orthorhombic AlB$_{3}$N$_{4}$ [Imm2, orthorhombic], at 4 GPa by r²SCAN+D4 → calculated band gap 2.38 eV
hexagonal TaSiC$_{2}$ [P6$_{3}$mc, hexagonal] by PET-OMat-S (machine-learned potential) (remark: without LO-TO splitting) → highest optical phonon frequency at Γ 714 cm^-1
orthorhombic Ba$_{2}$LaCu$_{2}$InO$_{7}$ [Pmm2, orthorhombic] by DFT-PBEsol → cell volume per atom 14.5 Å3/atom
rhombohedral ordered K$_{0.5}$Na$_{0.5}$NbO$_{3}$ [R3m, rhombohedral], +1.2% shear strain between [0001] and [1-100] by DFT-PBEsol → calculated minimum direct band gap 2.306 eV
orthorhombic Pb$_{3}$Zr$_{2}$TiO$_{9}$ [Amm2, orthorhombic] by r²SCAN+rVV10 → calculated band gap 3.00 eV
rutile HfO$_{2}$, +1.5% biaxial strain in the (001) plane by GW (G₀W₀@PBE) → calculated band gap 5.30 eV; vs measured: unstrained HfO2 (amorphous): band gap 5.7 eV (electron energy loss spectroscopy)
KNaBr2 [P-3m1] by DFT-PBEsol → formation energy per atom -1.74 eV atom⁻¹
CaMg2Bi2 [P-3m1] by DFT (LDA) (remark: without LO-TO splitting) → highest optical phonon frequency at Γ 241 cm^-1
monoclinic SiCO$_{4}$ [C2, monoclinic] by DFT (LDA) → CBM effective mass 3.73 m0
rhombohedral ordered Cd$_{0.5}$Hg$_{0.5}$Se [R3m, rhombohedral] by PET-MAD-S 1.6 (machine-learned potential) → isotropic shear modulus μ (Hill approximation) 13.86 GPa, Young's modulus (Voigt–Reuss–Hill average) 37.87 GPa, ΔE (vs. Pmn21 phase) -0.28 meV per atom, ν$_{VRH}$ 0.366, isotropic aggregate V$_{P}$ 3.138 km s⁻¹, aggregate shear-wave velocity V$_{S}$ 1.442 km s⁻¹
cubic ordered Mg$_{0.5}$Zn$_{0.5}$Sc$_{2}$O$_{4}$ [F-43m, cubic] by rev-vdW-DF2 → directionally averaged hole effective mass (harmonic mean) 1.070 m0
anti-CdI2-type Ta$_{2}$C, +2% biaxial strain in the (0001) plane, other dimensions held by LAK → density of states within about 0.2 eV of the Fermi energy 0.224 states/eV per atom, Fermi velocity averaged over the Fermi surface 5.286 10⁵ m/s
monoclinic ordered W$_{0.5}$Mo$_{0.5}$N [C2/m, monoclinic], +2.4% uniaxial strain along [010] by PET-MAD-S 1.6 (machine-learned potential) → cell volume per atom 10.1 Å3/atom
hexagonal ordered InGa$_{0.5}$Al$_{0.5}$O$_{3}$ [P-6m2, hexagonal], -1% biaxial strain in the (0001) plane by DFT-PBE → a 3.293 Å, cell parameter along the c axis 12.22 Å, theoretical density 6.109 g/cm^3, mean distance to the closest neighbouring atom 1.981 Å, shortest bond length from Ga to its first coordination sphere 1.901 Å, maximum first-shell Ga–neighbour separation r$_{max}$ 2.008 Å
D03 Fe3Ga [Fm-3m] by DFT (r2SCAN) → net magnetization 1.81 Bohr magnetons per atom
trigonal HfS$_{2}$ [P-3m1, trigonal], on the lattice of HfSe2 by r²SCAN+rVV10 (remark: without LO-TO splitting) → highest optical phonon frequency at Γ 310 cm^-1; vs measured: unstrained HfS2 (P-3m1): highest zone-centre phonon 338 cm⁻¹ (Raman at room temperature)
tetragonal PbZrO$_{3}$ [P4mm, tetragonal], +3.6% biaxial strain in the (100) plane, other dimensions held by DFT-PBE → total energy per atom referenced to zero strain 25.75 meV per atom, mean in-plane stress (negative in compression) 6.566 GPa
monoclinic YScSi$_{2}$O$_{7}$ [C2, monoclinic], +1.5% biaxial strain in the (001) plane by DFT (LDA) → CBM effective mass 1.98 m0
CdSnO3 [C2/m], -3% biaxial strain in the (001) plane by DFT-PBE (remark: doubtful) → directionally averaged hole effective mass (harmonic mean) 4.025 m0
Y3Sc4N7 [C2/m], -1.2% biaxial strain in the (001) plane by DFT-PBE → maximum first-shell Y–neighbour separation r$_{max}$ 2.432 Å, ε$_{⊥}$ (normal to the (001) plane) 0.649 %
orthorhombic RbVNiO$_{6}$ [Imma, orthorhombic] by DFT (LDA) (remark: doubtful) → cell parameter along the c axis 9.582 Å
tetragonal SmSbTe [P4/nmm, tetragonal], +3% biaxial strain in the (110) plane by MACE-MPA-0 (machine-learned potential) → cell volume per atom 31.0 Å3/atom
tetragonal AgLiSe [P4/mmm, tetragonal] by DFT-PBE → density of states within about 0.2 eV of the Fermi energy 0.166 states/eV per atom, Fermi velocity averaged over the Fermi surface 4.844 10⁵ m/s
monoclinic ReMn$_{2}$Cu$_{3}$Al$_{6}$ [C2/m, monoclinic], +1.5% uniaxial strain along [001] by DFT-PBE → density of states within about 0.4 eV of the Fermi energy 0.470 states/eV per atom, spin polarization around the Fermi energy -19.83 %, maximum spin magnetic moment on a single atom 2.484 μ_B, total energy per atom referenced to zero strain 0.781 meV per atom, uniaxial stress σ (positive in tension) 1.291 GPa
trigonal InBAlN$_{3}$ [P3m1, trigonal] by DFT-PBEsol → theoretical density 5.137 g/cm^3, mean distance to the closest neighbouring atom 1.783 Å, a 3.080 Å, cell parameter along the c axis 15.31 Å, average distance from the B site to its 4 nearest neighbors 1.763 Å
orthorhombic ordered NbW$_{0.5}$Mo$_{0.5}$S$_{4}$ [Pmm2, orthorhombic] by r²SCAN+rVV10 → formation energy per atom -1.13 eV atom⁻¹
tetragonal HfTi$_{2}$N$_{3}$ [I4/mmm, tetragonal] by LAK → cell volume per atom 10.6 Å3/atom
cubic Fe$_{5}$ZnO$_{8}$ [F-43m, cubic] by DFT-PBEsol → net magnetization 0.96 Bohr magnetons per atom; vs measured: Zn0.5Fe2.5O4 (alloy, spinel, Fd-3m): saturation moment per atom 0.829 μB
monoclinic Nb$_{2}$TiVO$_{8}$ [Cm, monoclinic] by CHGNet 0.3.0 (machine-learned potential) → bulk elastic modulus 126 GPa
CSi3 [P3m1], -0.5% biaxial strain in the (0001) plane by Tersoff (force field) → total energy per atom referenced to zero strain 0.383 meV per atom, mean in-plane stress (negative in compression) -0.852 GPa
monoclinic BiGaO$_{3}$ [C2/m, monoclinic] by PBE+D4 → calculated band gap 1.67 eV
BaCaTi2O6 [P4/mmm], on the lattice of BaCaHf2O6 by DFT-PBE (remark: doubtful) → directionally averaged hole effective mass (harmonic mean) 1.366 m0